Calculated properties

LaAu2 (Imma) / TPSS / density of electronic states g(E) within roughly 0.4 eV on either side of the Fermi level 0.714 states/eV per atom
tetragonal LaYAl₂O₆ (I-42m, tetragonal), -1% [001] uniaxial strain / DFT (PBEsol) / theoretical minimum vertical band gap 3.683 eV
tetragonal ordered Sn₀.₂₅Si₀.₂₅Ge₀.₅ (I-42d, tetragonal), +1% [001] uniaxial strain / GFN1-xTB (tight binding) / cell volume per atom 25.3 Å^3/atom
HAlO2, sheet, -1.2% uniaxial strain in its plane, at right angles to a shortest lattice vector / DFT (PBEsol) / electron band mass 0.66 m0
LiCoPO4 (Pnma) / rev-vdW-DF2 / magnetic moment per atom 0.43 μB per atom [experimental value: saturation moment per atom 0.5143 μB (olivine, orthorhombic, along b, pulsed-field magnetization)]
MgZnO2 (P3m1) / DFT (PBEsol) / energy per atom referenced to the Cm structure -1.65 meV atom⁻¹
Sr3NiRuO6 (R-3c) / PBE+U / a-axis lattice constant 9.699 Å / lattice parameter c 11.18 Å
cubic LaOs₄Bi₁₂ (Im-3, cubic) / DFT (PBE) / cell volume per atom 28.0 Å^3/atom